When In2SnSi3O11 in P1 is calculated with HSE06+D3(BJ), the computed lowest direct bandgap is 4.130 eV, the direction-averaged hole mass m_h (harmonic mean) is 4.927 m_e, the VRH shear modulus G is 32.34 GPa, the Young's modulus (Voigt–Reuss–Hill average) is 81.70 GPa and the polycrystalline Poisson's ratio ν (Hill average) is 0.263. We ran r²SCAN50 on GaAl3P2As2 in Pmm2 (at 1.5 GPa) and found that its computed lowest direct bandgap is 4.157 eV. We ran HISS on Ca2Al2Se5 in P-3m1 and found that its computed lowest direct bandgap is 2.180 eV. We ran r2SCAN on Ca4SeS5 in Cm and found that its computed lowest direct bandgap is 1.863 eV. We ran MN15-L on HfS3 in P21/m (-4.5% uniaxial strain along [010], other dimensions held) and found that its computed lowest direct bandgap is 1.197 eV. Experiment gives HfS3 (monoclinic ZrSe3-type, P21/m) a smallest direct gap of 2.3 eV (nanostructure, UV-vis-NIR absorption). When Ca2P2O7 in C2/m is calculated with HSE06, the computed lowest direct bandgap is 7.421 eV. When scheelite-type SrWO4 (-1.6% uniaxial strain along [110]) is calculated with HSE06, the computed lowest direct bandgap is 6.051 eV. We ran DD-r²SCANH on OsSbS in P21/c (on the lattice of FeSbS) and found that its computed lowest direct bandgap is 2.114 eV. In experiments on unstrained OsSbS (P21/c), the band gap is 1.2 eV (thermal gap, from data above 700 K, resistivity vs temperature).